Computed values

sinoite (disilicon dinitride oxide), Cu interstitial (Cu_{i}) by the study of a defect (r²SCAN, against HSE06's band edges) -> E_form (mid-gap Fermi level, growth conditions favoring the defect) 2.69 eV, interstitial formation energy at mid-gap (elemental reference) 2.69 eV
Na5Gd4Si4O16F [I-4, no. 82] by r²SCAN+U, at the ground state's structure -> estimated E_C − E_5d(Ce³⁺) 0.27 eV
ZrSnTe4 [Cmc2_1, no. 36] by r²SCAN+rVV10, with faces that a learned potential relaxed and DFT didn't -> E_f (5 nm NP, from slabs relaxed by MLIP, not DFT) -0.538 eV/atom
AgHg2InSe4 [Cm, no. 8] by r²SCAN+rVV10 -> ΔE for the lowest-energy site swap of two unlike atoms -0.07 eV
(10-10) WZ indium phosphide surface by band alignment in G0W0 (on r²SCAN's bands) -> E_vac − E_VBM at the G0W0 level 5.95 eV, EA (G0W0, most stable surface) 4.43 eV; vs experiment: InP (F-43m): ionisation energy 5.7 eV (photoemission threshold), electron affinity 4.4 eV (300 K)
Rb2Ag2HfSe4 [C222, no. 21], neutral Hf vacancy (VHf), at the Hf-rich extreme by r²SCAN+rVV10 -> defect formation enthalpy ΔH_f 6.6 eV
WIr2Zn [P4/mmm] by DFT-r2SCAN -> net magnetization 0.0 μ_B/atom
gallium(III) telluride [Cc, no. 9] by HSE06+D3 -> calculated band gap 1.3 eV; vs experiment: Ga2Te3 (defect zincblende, F-43m): band gap 1.35 eV
gamma-Nb4N3 [I4/mmm], dilute Zr solute by DFT-r2SCAN -> zirconium heat of solution -1.62 eV, solution energy of Zr referenced to its chemical potential at saturation 0.09 eV, Zr impurity relaxation volume Ω_rel 3.0 Å^3
GdThTe6 [Amm2] by DFT-r2SCAN -> ΔE_f -1.1 eV/atom
Ag2BeSnSe4 [I-4, no. 82] by DD-r²SCANH with spin-orbit coupling -> calculated band gap 1.5 eV
Sr2RhO4 [I4/mmm] by DFT-r2SCAN -> Wulff shape elongation 1, flatness of the equilibrium crystal shape 1.215, Wulff area fraction of the main facet family 39 %, average surface energy of the equilibrium crystal shape 0.95 J/m², formation energy of a 5 nm nanoparticle -2.094 eV/atom
AgHg2BS4 [Pmn2_1, no. 31] by r²SCAN+rVV10 -> ΔE_f -0.3 eV/atom
orthorhombic lanthanum scandate by DFT-HSE06 -> high-frequency dielectric constant ε_∞ 4.30, wavenumber of the lowest optical phonon at the Γ point 93 cm-1, maximum phonon frequency ω_max at Γ (with NAC) 673 cm-1
(041) Cu2ZnIn2S5 surface [C222_1, no. 20] by DFT-r2SCAN -> γ_surf 0.6 J/m²
(110) Ti2MoIr surface [Fm-3m, no. 225] by DFT-r2SCAN -> workfunction 4.4 eV
Y4As2O [I4/mmm] by DFT-r2SCAN -> net magnetization 0.0 μ_B/atom
Sr7PbCu8O16 [I4/mmm, no. 139] by r²SCAN+U -> ΔE_f -1.8 eV/atom
Hf4ZrC4 [P-1] by DFT-r2SCAN -> ΔE_f -1.0 eV/atom
(001) Mn7ZnN2 surface [P4/mmm, no. 123] by r²SCAN+rVV10 -> γ_surf 1.6 J/m²
Te4O9 [R-3] by HSE06+D3 -> mean atomic volume 14 Å3/atom; vs experiment: volume 13.97 Å³/atom (diffraction)
(001) α-BaZn2As2 surface [Pnma, no. 62] by DFT-r2SCAN (remark: on (001), next to As and Ba) -> r²SCAN barrier height ΔE‡ for dissociating adsorbed H2 0.56 eV, kinetic barrier to dissociative adsorption of H2 gas with the r2SCAN meta-GGA 0.478 eV, H2 dissociation TS energy (r2SCAN) 0.48 eV
LaBiO4 [P2_1/c, no. 14] by r²SCAN+rVV10 -> bulk modulus B_0 70 GPa
Cu8CrSn3Se4S8 [Cm] by DFT-HSE06 -> calculated band gap 0.0 eV
β-LiAsSe2, neutral Se vacancy (VSe) by DFT-r2SCAN -> change in total supercell magnetisation on introducing a vacancy 0.00 μB
Cu2CdSnSe2S2 [C2, no. 5] by DFT-HSE06 -> calculated min. direct gap 0.95 eV, ρ 5.21 g cm⁻³, decomposition energy (negative if stable) 3 meV atom⁻¹
Li2Cd2W2O9 [P-3c1] by HSEsol -> calculated band gap 3.9 eV
AgZnGaTe3 [P-4, no. 81] by r²SCAN+rVV10 -> mean atomic volume 29 Å3/atom
TlTaBr3Cl3 [R3m, no. 160] by r²SCAN+rVV10 -> mean atomic volume 32 Å3/atom
La8Sc7VO24 [P-1], (11-1) surface by DFT-r2SCAN -> γ_surf 1.3 J/m²
Li2CdGeO4 [Pmn2_1, no. 31] by the Bethe-Salpeter equation (on r²SCAN's bands) -> E_b^BSE (lowest singlet exciton) 0.466 eV, first bright exciton energy above S_1 0.000 meV, energy of the first non-dark singlet exciton relative to the lowest singlet 0.000 meV, total oscillator strength density of the lowest-lying bright exciton 0.83 per nm³, oscillator strength of the first bright exciton along its strongest polarization direction 2.5 per nm³
LaLuO2 [R-3m], (10-14) surface by DFT-r2SCAN (remark: on (10−14), next to La) -> r²SCAN barrier height ΔE‡ for dissociating adsorbed H2 0.06 eV, H2 dissociation TS energy (r2SCAN) -0.06 eV